Calculated properties

DFT (PBEsol) run on Cr1 In1 O3 (space group R3c, No. 161), ε_biax = +2% in the (101̄0) plane finished: maximum local spin moment = 2.715 μ_B [experiment: unstrained Cr1 In1 O3 (Pnma): ordered moment = 2.5 μB (for Cr, 1.5 K, neutron powder diffraction)]
DFT (PBE) run on ScFeB4 (space group Pbam) finished: maximum local spin moment = 0.000 μ_B
PBE+U run on Cd5 Gd1 Mg2 (space group Cmcm, No. 63) finished: maximum local spin moment = 7.020 μ_B
DFT (PBE) run on β-Mn2V2O7 (space group C2/m) finished: maximum local spin moment = 4.128 μ_B [experiment: Mn2V2O7 (alpha, triclinic, P-1): ordered moment = 5.19 μB (single crystal, for Mn, 4 K, single-crystal neutron diffraction refinement)]
DFT (PBE) run on Sr2ZrMnO6 (space group P4/mmm) (remark: not the ground state) finished: maximum local spin moment = 2.745 μ_B
hybrid DFT (HSE06) run on iron monosilicide (FeSi) (space group C2/m, No. 12) finished: maximum local spin moment = 2.405 μ_B
PBE+U run on Gd5Ge2Sb2 (space group Cmce) finished: maximum local spin moment = 7.160 μ_B
DFT (r2SCAN) run on Ca1 Cr1 F4 (space group I4/mcm, No. 140), FM spin arrangement finished: maximum local spin moment = 3.734 μ_B
DFT (PBE) run on Hf3 O8 V1 (space group Amm2, No. 38) finished: maximum local spin moment = 1.030 μ_B
PBE+U run on double perovskite Gd₂ZnIrO₆ finished: maximum local spin moment = 6.840 μ_B
DFT (PBE) run on Cd2 Ni9 Y1 (space group P6₃/mmc, No. 194) finished: maximum local spin moment = 0.400 μ_B
DFT (PBE) run on In2 Mn1 Sn1 Te4 (space group I4̄2m, No. 121) finished: maximum local spin moment = 3.947 μ_B
DFT (r2SCAN) run on hedenbergite (CaFeSi₂O₆), uniaxial [001] strain of -2.25%, laterally clamped (remark: doubtful: the cells may be in different spin or electronic states, so their differences needn't come from the stated change) finished: maximum local spin moment = 3.662 μ_B, total energy per atom referenced to zero strain = -2.962 meV per atom
PBE+U run on ZrVO4 (space group Pnna) finished: maximum local spin moment = 1.020 μ_B
DFT (PBEsol) run on Co1 Ge1 Mn1 Si1 (space group P2₁, No. 4), ε_biax = +2% in the (001) plane (remark: doubtful) finished: maximum local spin moment = 1.474 μ_B, total energy per atom referenced to zero strain = 8.477 meV per atom, avg. in-plane stress (+ = tension) = 6.184 GPa
DFT (PBE) run on Hg2 Mn1 Te3 (space group Cm, No. 8), shear strain of +3% between the [010] and [001] directions finished: maximum local spin moment = 4.702 μ_B, total energy per atom referenced to zero strain = 1.033 meV per atom, τ = 0.314 GPa
hybrid DFT (HSE06) run on Dy2 K1 Rb1 S4 (space group C2/m, No. 12), ε_biax = -3% in the (001) plane finished: maximum local spin moment = 4.991 μ_B
DFT (PBEsol) run on CdMn2GeO6 (space group P-3m1), on the lattice of CdMn2SiO6 finished: maximum local spin moment = 2.840 μ_B
DFT (r2SCAN) run on RbMn4F13 (space group I-4) finished: maximum local spin moment = 3.760 μ_B
DFT (r2SCAN) run on As2 O9 Sr2 V1 (space group Cc, No. 9) finished: maximum local spin moment = 1.050 μ_B
PBE+U run on K2V2O3F2 (space group C2/m) finished: maximum local spin moment = 1.840 μ_B
DFT (LDA) run on Fe1 O6 Pb2 Ta1 (space group C2/m, No. 12) finished: maximum local spin moment = 3.940 μ_B [experiment: Fe1 O6 Pb2 Ta1 (alloy, R3m): ordered moment = 3.08 μB (for Fe, 10 K, neutron powder diffraction)]
PBE+U run on Mn1 O8 Tl2 V2 (space group P4bm, No. 100) finished: maximum local spin moment = 2.790 μ_B
DFT (r2SCAN) run on F6 K1 Mn1 Zn1 (space group Imma, No. 74) finished: maximum local spin moment = 3.730 μ_B